Q: What does r²SCAN give for Co$_{3}$NiPt$_{5}$ [Imm2, no. 44]?
A: The maximum local moment m$_{max}$ is 2.24 μ_B, the saturation magnetisation μ_0M_s is 0.86 T, the Fermi-level spin polarization magnitude is 55 % and the FM stabilisation energy against the most favourable competing order is 19 meV per magnetic atom.

Q: What does G0W0@r²SCAN give for chalcopyrite LiGaTe$_{2}$ (against: water)?
A: The theoretical G0W0 band gap is 2.95 eV.
As measured, LiGaTe2 (I-42d) has a band gap of 2.41 eV (chalcopyrite, single crystal, 298 K).

Task: estimate the r²SCAN result for Li$_{3}$GdN$_{2}$ [Ia$\bar{3}$, no. 206].
Answer: density 4.72 g/cm³, formation energy with respect to competing phases 0 meV atom⁻¹ and cohesion energy 3.95 eV per atom

Task: estimate the HSE result for TlBa6Sr6(O2)13 [P-1].
Answer: theoretical energy gap 2.31 eV

Task: estimate the r²SCAN+U+rVV10 result for β-Cu$_{2}$V$_{2}$O$_{7}$ [C2/c, no. 15].
Answer: maximum local moment m$_{max}$ 0.72 μ_B, saturation magnetisation μ_0M_s 0.00 T and FM stabilisation energy against the most favourable competing order -7 meV per magnetic atom
Experiment gives Cu2V2O7 (Fdd2) an ordered moment of 0.93 μB (for Cu, neutron diffraction).

Q: What does r²SCAN give for olivine-type Ca$_{2}$SiSe$_{4}$?
A: The theoretical smallest direct band-gap energy E$_{g}$,dir is 2.88 eV.

Q: What does r²SCAN give for Ba$_{8}$Ga$_{4}$HfTiTe$_{2}$O$_{24}$ [R$\bar{3}$m, no. 166]?
A: The r2SCAN-calculated ε$_{inf}$ is 4.03.

Q: What does LDA give for Cu3Au-type MgPt$_{3}$ (compare: mixture)?
A: The V$_{LDA}$ is 14.61 Å³/atom and the LDA-calculated formation enthalpy ΔH$_{f}$ at 0 K is -0.597 eV per atom.
In experiments on it, the formation enthalpy is -178 kJ/mol (powder, 298 K, solution calorimetry in tin). In experiments on MgPt3 (P4/mmm), the volume is 14.00 Å³/atom (diffraction).

Q: What does HSE give for Cr$_{2}$Zr$_{2}$TiO$_{12}$ [P$\bar{1}$, no. 2]?
A: The theoretical energy gap is 3.55 eV.

Q: What does r²SCAN give for SrHfAsN [P4/nmm, no. 129]?
A: The density is 6.68 g/cm³, the formation energy with respect to competing phases is 63 meV atom⁻¹ and the cohesion energy is 5.52 eV per atom.

Task: estimate the RPBE result for the (001) surface of Th$_{2}$Co$_{2}$In [Immm, no. 71] (remark: on (001), next to Co, In and Th).
Answer: RPBE dissociative adsorption energy of N$_{2}$ (adjacent fragments) -2.37 eV

Task: estimate the HSE result for La$_{4}$Pt$_{2}$ThTe$_{8}$ [I$\bar{4}$, no. 82].
Answer: theoretical smallest direct band-gap energy E$_{g}$,dir 1.07 eV

Q: What does r²SCAN give for Sc$_{2}$Hf$_{2}$ZrSi$_{3}$ [Cmcm, no. 63]?
A: The density is 6.78 g/cm³, the formation energy with respect to competing phases is 48 meV atom⁻¹, the cohesion energy is 5.87 eV per atom and the DOS at E$_{F}$ is 0.62 per eV per atom.

Task: estimate the the study of adsorption in HSE06+D4 (starting from r²SCAN+rVV10's structures) result for the (101) surface of Cs$_{2}$NbI$_{4}$F$_{2}$ [I4/mmm, no. 139].
Answer: E$_{ads}$ of CO (HSE06+D4) -0.21 eV

Q: What does r²SCAN+U give for LaMn$_{3}$Ti$_{4}$O$_{12}$ [Im$\bar{3}$, no. 204]?
A: The average volume per atom is 10.9 Å³/atom.

Task: estimate the r²SCAN result for Hf$_{2}$N$_{2}$Te [P6$_{3}$/mmc, no. 194].
Answer: rigidity modulus 69 GPa and tensile modulus 179 GPa

Task: estimate the r²SCAN result for ScHf$_{6}$N$_{9}$ [P$\bar{3}$1m, no. 162].
Answer: formation enthalpy -1.81 eV per atom

Task: estimate the r²SCAN+D4 result for Li$_{2}$Te$_{7}$ [P$\bar{3}$m1, no. 164].
Answer: formation enthalpy -0.28 eV per atom

Q: What does r²SCAN+rVV10 give for Sc$_{4}$Cr$_{5}$MoO$_{24}$ [P1, no. 1]?
A: The net spin moment is 0.00 μ_B/atom.

Task: estimate the r²SCAN result for KBa$_{3}$SrSiS$_{4}$ [I$\bar{4}$, no. 82].
Answer: net spin moment 0.00 μ_B/atom

Q: What does HSE give for AgCuZnSiTe$_{4}$ [I$\bar{4}$, no. 82]?
A: The theoretical smallest direct band-gap energy E$_{g}$,dir is 1.64 eV, the theoretical band gap with SOC is 1.43 eV, the density is 5.66 g/cm³ and the formation energy with respect to competing phases is -14 meV atom⁻¹.

Task: estimate the r²SCAN result for Ti$_{7}$C$_{6}$N [C2/m, no. 12].
Answer: average volume per atom 10.0 Å³/atom

Q: What does r²SCAN give for the ($\bar{1}$31) surface of Hf$_{12}$N$_{13}$ [P$\bar{1}$, no. 2]?
A: The work function φ is 2.10 eV.

Task: estimate the r²SCAN result for NaAg3Hg2Ge2S8 [P-4].
Answer: r2SCAN-calculated ε$_{inf}$ 6.69

Task: estimate the r²SCAN result for α-ZnC$_{2}$O$_{4}$·2H$_{2}$O.
Answer: average volume per atom 9.4 Å³/atom
In experiments on it, the volume is 9.58 Å³/atom (293 K, diffraction).

Q: What does a learned potential, on slabs that it relaxed and DFT didn't give for Ba4CaSiOTe2 [I4/mcm] (face: (0 0 1))?
A: The area-weighted surface energy of the Wulff shape (MLIP-relaxed slabs, no DFT relaxation) is 0.46 J/m², the Wulff area fraction of the main facet family from slabs relaxed with a machine-learning potential but not with DFT is 73 %, the equilibrium morphology flatness from MLFF-optimised slabs without DFT re-optimisation is 1, the elongation of the Wulff construction from slabs optimized with a machine learning interatomic potential but not with DFT is 1.05, the sphericity Ψ of the Wulff construction from slabs optimized with a machine-learned interatomic potential and not with DFT is 0.90 and the Wulff area fraction of {001} from slabs relaxed with a machine-learned potential and not with DFT is 0.00 %.

Q: What does r²SCAN give for CaZrTeO$_{6}$ [P312, no. 149]?
A: The average volume per atom is 13.7 Å³/atom.

Q: What does r²SCAN give for Tl$_{3}$Sc$_{5}$O$_{12}$ [R$\bar{3}$, no. 148]?
A: The average volume per atom is 13.0 Å³/atom.

Q: What does r²SCAN give for the (211) surface of CeSn$_{3}$O$_{8}$ [P2/c, no. 13]?
A: The surface energy is 1.23 J/m².

Task: estimate the r²SCAN+rVV10 result for K$_{2}$MgSiS$_{4}$ [I$\bar{4}$2m, no. 121].
Answer: average volume per atom 22.8 Å³/atom

Q: What does the study of adsorption in HSE06 (starting from r²SCAN's structures) give for the (0001) surface of Pt$_{14}$PTe$_{13}$ [R3, no. 146]?
A: The HSE06 adsorption energy of H is -0.38 eV, the CO adsorption energy (HSE06) is -0.07 eV and the HSE06 adsorption energy of H relative to that of CO is -0.31 eV.

Q: What does r²SCAN, with faces that a learned potential relaxed and DFT didn't give for K2CdGeO4 [I-42m] (face: (0 0 1))?
A: The energy of formation of a 5 nm nanocrystal based on surface slabs optimised with an ML potential instead of DFT is -1.577 eV per atom.